Compound, Space group, Case, experiment, Theory, ΔEf [eV/atom]
Lu3Ta2O10H, Pc, -, -, r2SCANh, -3.33
AgGaCl4, P-42c, -, -, r²SCAN, -1.12
Sc2O2S, P63/mmc, -, "formation enthalpy = -1828 kJ/mol (hexagonal, 298 K)", HSE06, -3.23
lutetium oxide, Pnma, ISPIN = 1, "Lu2O3 (Ia-3): formation enthalpy = -1878 kJ/mol (powder, 298 K, combustion calorimetry)", PBE, -3.41
CuMnGe, F-43m, -, -, r²SCAN, -0.08
Sn2CsBS6, P1, -, -, r²SCAN, -0.69
SnTi3, Cmcm, -, -, r²SCAN, -0.34
AgCs2Sb, Cmcm, -, -, r2SCAN+rVV10, -0.50